We ran AM05 on PbCl2 in P21/m (+1.5% biaxial strain in the (100) plane) (remark: without LO-TO splitting) and found that its highest zone-center phonon frequency is 188 cm⁻¹. When monoclinic AgAu3In2Pd6 in Cm is calculated with PET-MAD-S 1.6 (machine-learned potential) (remark: without LO-TO splitting), the highest zone-center phonon frequency is 180 cm⁻¹. When Ga2PN in P-4m2 is calculated with r²SCAN (remark: without LO-TO splitting), the highest zone-center phonon frequency is 507 cm⁻¹. We ran PBEsol on LuTiSbO6 in P312 (on the lattice of LuHfSbO6) (remark: without LO-TO splitting) and found that its highest zone-center phonon frequency is 623 cm⁻¹. We ran r²SCAN on K2GeBr4 in C2/m (-1% biaxial strain in the (001) plane) (remark: without LO-TO splitting) and found that its highest zone-center phonon frequency is 153 cm⁻¹. When monoclinic Cl2I4K2Ti in C2/m is calculated with PBEsol (remark: without LO-TO splitting), the highest zone-center phonon frequency is 359 cm⁻¹. When orthorhombic ordered Al0.25Ga0.75N in Pmm2 is calculated with HSE06 (remark: without LO-TO splitting), the highest zone-center phonon frequency is 739 cm⁻¹. We ran PET-OMAD-S (machine-learned potential) on tetragonal ordered InZr0.5Ti0.5 in P4mm (remark: without LO-TO splitting) and found that its highest zone-center phonon frequency is 218 cm⁻¹. We ran r²SCAN on rhombohedral AgCl6NaSn2 in R3 (remark: without LO-TO splitting) and found that its highest zone-center phonon frequency is 260 cm⁻¹. When rhombohedral INaSrTe in R3m is calculated with PET-OMAD-S (machine-learned potential) (remark: without LO-TO splitting), the highest zone-center phonon frequency is 149 cm⁻¹. We ran HISS on cubic CuIn2 in Fm-3m (remark: without LO-TO splitting) and found that its highest zone-center phonon frequency is 155 cm⁻¹. We ran HSE06 on MoAlO4 in Cmmm (remark: without LO-TO splitting) and found that its highest zone-center phonon frequency is 886 cm⁻¹. We ran MACE-MPA-0 (machine-learned potential) on tetragonal Ag8ScTi in P4/m (remark: without LO-TO splitting) and found that its highest zone-center phonon frequency is 181 cm⁻¹. When orthorhombic O4SnSr2 in Cmce (-3% biaxial strain in (100), no Poisson relaxation) is calculated with rigid-ion Morse (force field) (remark: doubtful; without LO-TO splitting), the highest zone-center phonon frequency is 834 cm⁻¹. We ran r²SCAN on rhombohedral Cd4HgSSe4 in R3m (biaxially strained by -0.8% in the (0001) plane) (remark: without LO-TO splitting) and found that its highest zone-center phonon frequency is 275 cm⁻¹. We ran MACE-MPA-0 (machine-learned potential) on triclinic AgCuSSe3SiSr in P1 (with the lattice vectors of SrCuAgGeSSe3) (remark: without LO-TO splitting) and found that its highest zone-center phonon frequency is 429 cm⁻¹. When CuZnIn in F-43m (on the lattice of PtZnIn) is calculated with PBEsol (remark: without LO-TO splitting), the highest zone-center phonon frequency is 153 cm⁻¹. When tetragonal MoNNb in P4/nmm (biaxially strained by +2% in the (001) plane) is calculated with HSE06 (remark: without LO-TO splitting), the highest zone-center phonon frequency is 617 cm⁻¹. When Ag2Au2SnPbO4 in C2 (+1% biaxial strain in the (001) plane) is calculated with PBEsol (remark: without LO-TO splitting), the highest zone-center phonon frequency is 534 cm⁻¹. When rhombohedral Ta4W in R-3m is calculated with PET-OMat-S (machine-learned potential) (remark: without LO-TO splitting), the highest zone-center phonon frequency is 159 cm⁻¹. When W3Rh5 in Amm2 (at 4.5 GPa) is calculated with r²SCAN (remark: without LO-TO splitting), the highest zone-center phonon frequency is 254 cm⁻¹. We ran SevenNet-0 (machine-learned potential) on LaSeO3F in P-1 (remark: without LO-TO splitting) and found that its highest zone-center phonon frequency is 791 cm⁻¹. We ran r²SCAN on tetragonal MoO4Zn in I4_1/a (remark: without LO-TO splitting) and found that its highest zone-center phonon frequency is 871 cm⁻¹. As measured, MoO4Zn (P2/c) has a highest zone-centre phonon of 878 cm⁻¹ (powder, FT-Raman). We ran PET-OMat-S (machine-learned potential) on MgSn2S2Se in Immm (remark: without LO-TO splitting) and found that its highest zone-center phonon frequency is 208 cm⁻¹.